Calculated properties

half-Heusler TiNiSn
functional: r²SCAN
B0: 137 GPa
experimental value: bulk modulus 124.9 GPa